Computed values

zinc-blende aluminum arsenide, (001) plane strained biaxially by -2.25%, remaining dimensions unchanged by hybrid DFT (HSE06) => calculated minimum direct band gap 3.277 eV; vs experimental value: unstrained AlAs (F-43m): smallest direct gap = 3.0 eV (300 K)
hcp zinc in P63/mmc, +2.4% biaxial strain parallel to (0001) by DFT (r2SCAN) => electrical resistivity at 300 K 6.9 μΩ·cm; vs experimental value: unstrained Zn (hcp, P63/mmc): resistivity = 5.92 μΩ cm (293 K)
rock-salt strontium sulphide in Fm-3m by HSE06@PBE => calculated minimum direct band gap 3.985 eV; vs experimental value: smallest direct gap = 4.83 eV (NaCl type, single crystal, 2 K, direct gap at X point)
ordered Ta0.5Nb0.5P in P-6m2 by DFT (r2SCAN) => electronic density of states near the Fermi level (within about 0.2 eV) 0.161 states/eV per atom, ⟨vF⟩ 3.700 10⁵ m/s, GH 126.0 GPa, Hill-averaged Young's modulus 312.8 GPa, elastic stiffness constant C11 291.8 GPa, elastic stiffness constant C12 119.4 GPa
LaZn in Pm-3m by DFT (r2SCAN) => average volume per atom 26.4 Å3/atom; vs experimental value: volume = 26.37 Å³/atom (diffraction)
C15 LaPt2 by DFT (r2SCAN) => electronic density of states near the Fermi level (within about 0.2 eV) 0.367 states/eV per atom, intraband plasma frequency ωp (isotropic average) 3.119 eV, direction-averaged ρλ 25.25 10⁻¹⁶ Ω m²
ZB gallium(III) arsenide, -1.5% biaxial strain parallel to (001) by GFN1-xTB (tight binding) => average volume per atom 23.7 Å3/atom; vs experimental value: unstrained GaAs (F-43m): volume = 22.59 Å³/atom (diffraction)
hexagonal close-packed rhenium, +1.2% biaxial strain parallel to (0001) by DFT (PBE) (remark: doubtful) => ⟨vF⟩ 4.598 10⁵ m/s
RuAgCu2 in P4/mmm by DFT (PBEsol) (remark: doubtful) => ⟨vF⟩ 4.180 10⁵ m/s
monoclinic HfO2 in P21/c by DFT (PBEsol) (remark: doubtful) => Poisson's ratio νH in the Hill approximation 0.280, longitudinal wave velocity of the polycrystalline aggregate 5.760 km/s; vs experimental value: HfO2 (phase not stated): Poisson's ratio = 0.2
wurtzite beryllia in P63mc, -1% biaxial strain parallel to (0001) by HSE06@PBE => calculated minimum direct band gap 9.695 eV; vs experimental value: unstrained BeO (wurtzite, P63mc): band gap = 10.6 eV
rock-salt HfN in Fm-3m, +0.8% uniaxial strain along [110] by PET-OMat-S (machine-learned potential) => average volume per atom 11.7 Å3/atom; vs experimental value: unstrained HfN (Fm-3m): volume = 11.53 Å³/atom (diffraction)